Task: estimate the DFT-PBE result for orthorhombic hafnium niobium titanium oxide HfNbTi2O8 (space group Pmmm) (-2% biaxial strain parallel to (100)).
Answer: average volume per atom 11.3 Å^3/atom

Q: What does PET-OMat-S (machine-learned potential) give for BaLa3Sb3S (space group P-6m2) (at 1.5 GPa)?
A: The average volume per atom is 38.6 Å^3/atom.

Q: What does DFT-PBEsol give for hexagonal intermetallic Ru5Ir (space group P-6m2)?
A: The average volume per atom is 13.4 Å^3/atom.

Q: What does DFT (LDA) give for rhombohedral Al2NP (space group R3m) (-1% biaxial strain parallel to (11-20))?
A: The average volume per atom is 14.4 Å^3/atom.

Task: estimate the PBE+U result for NaYCr2O6 (space group Pmn21).
Answer: average volume per atom 10.7 Å^3/atom

Task: estimate the SCAN result for CuPt-ordered GaAlAs2 (space group R3m) (+3.6% biaxial strain in the (0001) plane).
Answer: average volume per atom 24.1 Å^3/atom

Task: estimate the MACE-MPA-0 (machine-learned potential) result for cubic SrTiO3 (space group Pm-3m).
Answer: average volume per atom 12.3 Å^3/atom
Measurements on it find a volume of 11.91 Å³/atom (diffraction).

Task: estimate the DFT-PBE result for tetragonal Y2PN (space group P4/mmm).
Answer: average volume per atom 19.0 Å^3/atom

Q: What does PET-OMat-S (machine-learned potential) give for Ba2Zr2Pd3O8 (space group I4/mmm)?
A: The average volume per atom is 15.9 Å^3/atom.

Q: What does vdW-DF2 give for CdI2-type hafnium(IV) selenide (-0.5% biaxial strain parallel to (0001))?
A: The average volume per atom is 27.8 Å^3/atom.

Q: What does PBE+D3(BJ) give for SnPI (space group P3m1)?
A: The average volume per atom is 28.0 Å^3/atom.

Q: What does rVV10 give for hexagonal lead germanide PbGe (space group P63mc) (-0.75% biaxial strain parallel to (11-20))?
A: The average volume per atom is 34.2 Å^3/atom.